First-principles data

According to HSE06, a tin dopant on a germanium site (site 1 of 2) in γ-GeSe (sublattice concentration 1/16) has a theoretical widest gap near the Fermi level of 0.321 eV and a theoretical gap between filled and empty levels of 0.321 eV. In the lab, GeSe (P63mc) shows an optical gap of 0.5 eV (nanostructure, doped, 295 K, synchrotron FTIR absorbance). At the MACE-MPA-0 (machine-learned potential) level, I₆KMnSb (space group P312) shows a shear modulus (Hill average) of 4.66 GPa, a Young's modulus (Hill average) of 12.15 GPa, an elastic constant C11 of 24.17 GPa, an elastic constant C12 of 11.41 GPa, an elastic constant C13 of 6.02 GPa and an elastic constant C33 of 9.83 GPa. According to PBEsol, the (110) Br₆Rb₂Re surface (space group Fm3̄m) (slab thickness = 11.1 Å) (remark: not the ground state) has a largest spin moment on one atom of 2.034 μB. According to HSE06, a manganese dopant on a vanadium site in GaHfV (space group I4/mmm) (sublattice concentration 1/10) has a substitution energy of 1.90 eV. At the evGW@r²SCAN level, a neutral indium vacancy (site 1 of 2) in Al₃GaIn₂N₆ (space group R3) (supercell size: 48 atoms) (remark: doubtful) shows a theoretical widest gap near the Fermi level of 1.557 eV. At the PBE0 level, S substituting for O (site 4 of 4) in BaRuO4 (space group P21/c) (1 in 16) shows a theoretical widest gap near the Fermi level of 2.432 eV, a theoretical gap between filled and empty levels of 2.432 eV, a net spin moment of the cell of 8 μB and a largest spin moment on one atom of 0.957 μB. At the HSE06+D3(BJ) level, Sb substituting for V in 1T-VS2 (space group P-3m1) (1 in 9) (remark: doubtful: it includes the strain energy of another functional's geometry) shows a substitution energy of 2.50 eV. According to BLYP, the (101) AuIn₄Rh surface (space group P4/mmm) (slab thickness = 11.1 Å) (remark: doubtful: it includes the strain energy of another functional's geometry) has a surface energy of 0.44 J/m². According to r²SCAN+rVV10, Nb (space group Im-3m) has a density of states within about 0.4 eV of the Fermi level of 1.360 states/eV per atom. According to r2SCAN, Al₂Ga₃N₂P₂Sb (space group Cm) has a density of 4.583 g/cm³, a mean distance to the nearest neighbour of 2.103 Å, a lattice constant a of 19.23 Å, a lattice constant b of 3.592 Å, a lattice constant c of 5.170 Å and a β of the conventional cell of 105.5 °. At the WC level, the (010) AsRhZr surface (space group Pnma) (slab thickness = 5.9 Å) (remark: doubtful: it includes the strain energy of another functional's geometry) shows a surface energy of 2.20 J/m². At the SevenNet-l3i5 (machine-learned potential) level, the (100) NV₈ surface (space group P4₂/mnm) (slab thickness = 8.6 Å) shows a surface energy of 2.54 J/m². According to PBEsol, a polonium dopant on a tellurium site in a sheet of Se₂Te (sublattice concentration 1/12) has an electron affinity of 3.87 eV. According to PBEsol, the (010) O₄TiZr surface (space group P2/c) (slab thickness = 10.2 Å) has a mean distance to the nearest neighbour of 1.905 Å, a distance between the film's outermost nuclei of 9.549 Å and a shortest distance between two atoms of 1.818 Å. According to HSE06, Li₃PSe₂Te₂ (space group Pc) (remark: doubtful: it includes the strain energy of another functional's geometry) has an energy of mixing from Li3PSe4 and Li3PTe4 in the Pmn21 structure of 3.561 meV/atom. At the r2SCAN level, Mg3Zr2TaZn3Sn3 (space group P-1) shows a bulk modulus of 92 GPa. At the r2SCAN level, NPSc₂ (space group P4/mmm) shows a density of states within about 0.4 eV of the Fermi level of 0.070 states/eV per atom, a shear modulus (Hill average) of 97.94 GPa, a Young's modulus (Hill average) of 235.3 GPa, an energy of mixing from ScN and ScP in the Fm-3m structure of 425.9 meV/atom, a Poisson's ratio (Hill average) of 0.201 and a longitudinal speed of sound in a polycrystal of 8.460 km/s. At the PET-OMat-S (machine-learned potential) level, Ni₄PdRu (space group P4/mmm) shows a bulk modulus of 204 GPa. At the MACE-MPA-0 (machine-learned potential) level, a neutral silver vacancy (next to 9 Ag and 3 Al) in Ag₂Al₅Cu₅ (space group P3m1) (pure-element reservoirs, 48-atom supercell) shows a formation energy of 0.44 eV. At the PBEsol level, the (110) AuMg₃Zn₂ surface (space group P4/mmm) (slab thickness = 7.0 Å) (remark: doubtful: the cells may differ in a second way, such as a distortion that only some of them made, so their differences needn't come from the stated change) shows a surface energy of 0.86 J/m². According to PBEsol, the (112̄0) ScSe₂Y surface (space group P3̄m1) (slab thickness = 9.5 Å) has a density of states within about 0.2 eV of the Fermi level of 0.775 states/eV per atom. According to PBEsol, GaPd₂Sr₂ (space group Fdd2) has a formation energy of -0.67 eV per atom. According to PBEsol, Au₂Ba₅Ga (space group Fmmm) has a density of states within about 0.4 eV of the Fermi level of 1.040 states/eV per atom. According to PBEsol, the (001) Cu₂S₃Zr surface (space group C2/m) (slab thickness = 19.2 Å) has an electron affinity of 4.40 eV.